Simulation summary

CAM-B3LYP gives Sr3In2As4 (space group C2/m) a mean atomic volume of 31.4 Å³ per atom.

r²SCAN predicts that AgAlSTe (space group I212121) has a mean atomic volume of 25.6 Å³ per atom.

When unstrained As2Te3 (C2/m) is measured, the volume is 28.25 Å³/atom (diffraction). SCAN+rVV10 gives alpha-arsenic tritelluride (space group #12) (-2% biaxial strain in the (001) plane) a mean atomic volume of 27.9 Å³ per atom.

Experimentally, TiIr3 (Pm-3m) has a volume of 14.36 Å³/atom (diffraction). optB88-vdW predicts that L12 TiIr3 has a mean atomic volume of 14.5 Å³ per atom.

HSE06 predicts that Pt3Cu2 (space group #166) has a mean atomic volume of 14.0 Å³ per atom.

PET-OMat-S (machine-learned potential) gives AuInGa2 (space group #123) a mean atomic volume of 20.7 Å³ per atom.

MACE-MPA-0+D3(BJ) (machine-learned potential) predicts that Ca2AsPS6 (space group #146) has a mean atomic volume of 23.0 Å³ per atom.

In experiments on SrAu5 (P6/mmm), the volume is 21.10 Å³/atom (diffraction). HSE12s gives SrAu5 (space group F-43m) a mean atomic volume of 20.7 Å³ per atom.